r²SCAN+rVV10 shifted to the HSE06 gap run on RbAgPuS3 (P2_1/m, no. 11) finished: long-wavelength limit of the optical refractive index n∞ = 2.63, ε∞ = 6.90, real refractive index (589 nm) = 2.56, birefringence Δn at long wavelengths = 0.703, birefringence Δn at 589 nm = 0.366, direct absorption onset at α = 1 μm⁻¹ = 1.04 eV
r²SCAN shifted to the HSE06 gap run on Ac2P3N7 (C2/c) finished: long-wavelength limit of the optical refractive index n∞ = 2.18, ε∞ = 4.75, real refractive index (589 nm) = 2.22, birefringence Δn at long wavelengths = 0.080, birefringence Δn at 589 nm = 0.089, Abbe number (νd) = 36
r²SCAN+U+rVV10 shifted to the HSE06 gap run on RaFeCl4 (I4_122, no. 98) finished: long-wavelength limit of the optical refractive index n∞ = 1.66, ε∞ = 2.74, real refractive index (589 nm) = 1.68, birefringence Δn at long wavelengths = 0.032, birefringence Δn at 589 nm = 0.035, Abbe number (νd) = 39
r²SCAN shifted to the HSE06 gap run on szaibelyite (Mg2[B2O4(OH)](OH)) finished: long-wavelength limit of the optical refractive index n∞ = 1.60, ε∞ = 2.58, real refractive index (589 nm) = 1.62, birefringence Δn at long wavelengths = 0.069, birefringence Δn at 589 nm = 0.071, Abbe number (νd) = 83 [experimental value: refractive index = 1.649 (szaibelyite, at 589 nm, single value)]
r²SCAN shifted to the HSE06 gap run on AgF (silver monofluoride) (P6_3/mmc, no. 194) finished: long-wavelength limit of the optical refractive index n∞ = 1.94, ε∞ = 3.78, real refractive index (589 nm) = 2.03, birefringence Δn at long wavelengths = 0.002, birefringence Δn at 589 nm = 0.012, direct absorption onset at α = 1 μm⁻¹ = 2.66 eV [experimental value: AgF (Fm-3m): refractive index = 1.73, electronic permittivity = 2.99]
r²SCAN+U+rVV10 shifted to the HSE06 gap run on AgCrF6 (P-1, no. 2) finished: long-wavelength limit of the optical refractive index n∞ = 1.96, ε∞ = 3.85, real refractive index (589 nm) = 2.19, birefringence Δn at long wavelengths = 0.204, birefringence Δn at 589 nm = 0.274, direct absorption onset at α = 1 μm⁻¹ = 2.56 eV
r²SCAN shifted to the HSE06 gap run on Li7AmO6 (R3) finished: long-wavelength limit of the optical refractive index n∞ = 1.88, ε∞ = 3.52, real refractive index (589 nm) = 1.93, birefringence Δn at long wavelengths = 0.088, birefringence Δn at 589 nm = 0.108, Abbe number (νd) = 19
r²SCAN shifted to the HSE06 gap run on BaAmF5 (C2/c, no. 15) finished: long-wavelength limit of the optical refractive index n∞ = 1.56, ε∞ = 2.44, real refractive index (589 nm) = 1.57, birefringence Δn at long wavelengths = 0.016, birefringence Δn at 589 nm = 0.017, Abbe number (νd) = 80
r²SCAN shifted to the HSE06 gap run on ordered NaMgSb0.5P0.5 (P4mm, no. 99) finished: long-wavelength limit of the optical refractive index n∞ = 2.72, ε∞ = 7.41, real refractive index (589 nm) = 3.14, birefringence Δn at long wavelengths = 0.044, birefringence Δn at 589 nm = 0.103, direct absorption onset at α = 1 μm⁻¹ = 2.05 eV
r²SCAN shifted to the HSE06 gap run on AgCrTiSe4 (Ima2, no. 46) finished: long-wavelength limit of the optical refractive index n∞ = 3.96, ε∞ = 15.7, real refractive index (589 nm) = 3.38, birefringence Δn at long wavelengths = 0.253, birefringence Δn at 589 nm = 0.451, direct absorption onset at α = 1 μm⁻¹ = 0.58 eV
r²SCAN shifted to the HSE06 gap run on Cu2(CH4N2S)(CN)2 (P2_1, no. 4) finished: long-wavelength limit of the optical refractive index n∞ = 1.93, ε∞ = 3.72, real refractive index (589 nm) = 2.00, birefringence Δn at long wavelengths = 0.276, birefringence Δn at 589 nm = 0.310, Abbe number (νd) = 18
r²SCAN+rVV10 shifted to the HSE06 gap run on (NH4)2C2O4·H2O (P21212) finished: long-wavelength limit of the optical refractive index n∞ = 1.55, ε∞ = 2.41, real refractive index (589 nm) = 1.57, birefringence Δn at long wavelengths = 0.180, birefringence Δn at 589 nm = 0.193, Abbe number (νd) = 59 [experimental value: refractive index = 1.438 (at 589 nm, least principal value)]
r²SCAN shifted to the HSE06 gap run on BaAg(SeO3)2 (C2/c, no. 15) finished: long-wavelength limit of the optical refractive index n∞ = 1.95, ε∞ = 3.81, real refractive index (589 nm) = 2.31, birefringence Δn at long wavelengths = 0.444, birefringence Δn at 589 nm = 1.228, direct absorption onset at α = 1 μm⁻¹ = 2.28 eV
r²SCAN+U shifted to the HSE06 gap run on MnV3Sb2(PO4)6 (P1, no. 1) finished: long-wavelength limit of the optical refractive index n∞ = 1.90, ε∞ = 3.62, real refractive index (589 nm) = 1.89, birefringence Δn at long wavelengths = 0.063, birefringence Δn at 589 nm = 0.165, direct absorption onset at α = 1 μm⁻¹ = 1.71 eV
r²SCAN+rVV10 shifted to the HSE06 gap run on Al5Sb3Te3 (Pmm2, no. 25) finished: long-wavelength limit of the optical refractive index n∞ = 2.90, ε∞ = 8.38, real refractive index (589 nm) = 3.25, birefringence Δn at long wavelengths = 0.042, birefringence Δn at 589 nm = 0.067, direct absorption onset at α = 1 μm⁻¹ = 2.27 eV
r²SCAN shifted to the HSE06 gap run on CaLa2SnO6 (R-3) finished: long-wavelength limit of the optical refractive index n∞ = 1.97, ε∞ = 3.89, real refractive index (589 nm) = 2.01, birefringence Δn at long wavelengths = 0.068, birefringence Δn at 589 nm = 0.071, Abbe number (νd) = 41
r²SCAN+rVV10 shifted to the HSE06 gap run on Mn3Sb4(N2H4)2(OH)2S8 (P-1, no. 2) finished: long-wavelength limit of the optical refractive index n∞ = 2.49, ε∞ = 6.19, real refractive index (589 nm) = 2.69, birefringence Δn at long wavelengths = 0.249, birefringence Δn at 589 nm = 0.337, direct absorption onset at α = 1 μm⁻¹ = 2.52 eV
r²SCAN+U shifted to the HSE06 gap run on MnSnMoO6 (P4_2nm, no. 102) finished: long-wavelength limit of the optical refractive index n∞ = 2.51, ε∞ = 6.28, real refractive index (589 nm) = 2.99, birefringence Δn at long wavelengths = 0.022, birefringence Δn at 589 nm = 0.108, direct absorption onset at α = 1 μm⁻¹ = 1.81 eV
r²SCAN+rVV10 shifted to the HSE06 gap run on K2Bi2PaS6 (C2/m, no. 12) finished: long-wavelength limit of the optical refractive index n∞ = 2.39, ε∞ = 5.69, real refractive index (589 nm) = 2.55, birefringence Δn at long wavelengths = 0.260, birefringence Δn at 589 nm = 0.368, direct absorption onset at α = 1 μm⁻¹ = 2.24 eV
r²SCAN shifted to the HSE06 gap run on monoclinic samarium(III) oxide finished: long-wavelength limit of the optical refractive index n∞ = 2.00, ε∞ = 3.99, real refractive index (589 nm) = 2.03, birefringence Δn at long wavelengths = 0.043, birefringence Δn at 589 nm = 0.046, Abbe number (νd) = 42
r²SCAN+rVV10 shifted to the HSE06 gap run on Rb3SmY2Se6 (C2/m, no. 12) finished: long-wavelength limit of the optical refractive index n∞ = 2.26, ε∞ = 5.09, real refractive index (589 nm) = 2.40, birefringence Δn at long wavelengths = 0.103, birefringence Δn at 589 nm = 0.143, Abbe number (νd) = 11
r²SCAN+rVV10 shifted to the HSE06 gap run on FrGdSe2 (R-3m) finished: long-wavelength limit of the optical refractive index n∞ = 2.33, ε∞ = 5.41, real refractive index (589 nm) = 2.49, birefringence Δn at long wavelengths = 0.061, birefringence Δn at 589 nm = 0.086, direct absorption onset at α = 1 μm⁻¹ = 3.10 eV
r²SCAN+U+rVV10 shifted to the HSE06 gap run on Tl3VCl6 (P2_1/c, no. 14) finished: long-wavelength limit of the optical refractive index n∞ = 2.00, ε∞ = 4.01, real refractive index (589 nm) = 2.07, birefringence Δn at long wavelengths = 0.009, birefringence Δn at 589 nm = 0.010, direct absorption onset at α = 1 μm⁻¹ = 2.71 eV
r²SCAN+rVV10 shifted to the HSE06 gap run on Rb2BrF (P4/nmm, no. 129) finished: long-wavelength limit of the optical refractive index n∞ = 1.55, ε∞ = 2.40, real refractive index (589 nm) = 1.57, birefringence Δn at long wavelengths = 0.006, birefringence Δn at 589 nm = 0.007, Abbe number (νd) = 43
r²SCAN+rVV10 shifted to the HSE06 gap run on PdSe2Br6 (P-1, no. 2) finished: long-wavelength limit of the optical refractive index n∞ = 2.43, ε∞ = 5.88, real refractive index (589 nm) = 2.75, birefringence Δn at long wavelengths = 0.517, birefringence Δn at 589 nm = 0.693, direct absorption onset at α = 1 μm⁻¹ = 2.41 eV
r²SCAN+rVV10 shifted to the HSE06 gap run on RbKPb2Sb2 (P3m1) finished: long-wavelength limit of the optical refractive index n∞ = 3.46, ε∞ = 12.0, real refractive index (589 nm) = 4.03, birefringence Δn at long wavelengths = 0.572, birefringence Δn at 589 nm = 1.667, direct absorption onset at α = 1 μm⁻¹ = 0.82 eV
r²SCAN shifted to the HSE06 gap run on Ba3Yb2O5Cl2 (I4/mmm, no. 139) finished: long-wavelength limit of the optical refractive index n∞ = 1.76, ε∞ = 3.09, real refractive index (589 nm) = 1.77, birefringence Δn at long wavelengths = 0.009, birefringence Δn at 589 nm = 0.011, Abbe number (νd) = 69
r²SCAN shifted to the HSE06 gap run on Rb3Ca2HgF9 (P-3m1, no. 164) finished: long-wavelength limit of the optical refractive index n∞ = 1.48, ε∞ = 2.18, real refractive index (589 nm) = 1.48, birefringence Δn at long wavelengths = 0.000, birefringence Δn at 589 nm = 0.000, Abbe number (νd) = 76
r²SCAN shifted to the HSE06 gap run on Cu2VO5 (Pnnm) finished: long-wavelength limit of the optical refractive index n∞ = 2.83, ε∞ = 8.01, real refractive index (589 nm) = 3.23, birefringence Δn at long wavelengths = 0.811, birefringence Δn at 589 nm = 1.074, direct absorption onset at α = 1 μm⁻¹ = 1.63 eV
r²SCAN+rVV10 shifted to the HSE06 gap run on KBiMgI6 (P312, no. 149) finished: long-wavelength limit of the optical refractive index n∞ = 2.19, ε∞ = 4.78, real refractive index (589 nm) = 2.34, birefringence Δn at long wavelengths = 0.066, birefringence Δn at 589 nm = 0.092, Abbe number (νd) = 9.6
r²SCAN shifted to the HSE06 gap run on CsAsF4 (cesium tetrafluoroarsenite) (P2_1, no. 4) finished: long-wavelength limit of the optical refractive index n∞ = 1.51, ε∞ = 2.27, real refractive index (589 nm) = 1.52, birefringence Δn at long wavelengths = 0.061, birefringence Δn at 589 nm = 0.064, Abbe number (νd) = 53
r²SCAN shifted to the HSE06 gap run on RbY2CuS4 (Cmcm, no. 63) finished: long-wavelength limit of the optical refractive index n∞ = 2.34, ε∞ = 5.48, real refractive index (589 nm) = 2.49, birefringence Δn at long wavelengths = 0.128, birefringence Δn at 589 nm = 0.160, direct absorption onset at α = 1 μm⁻¹ = 2.56 eV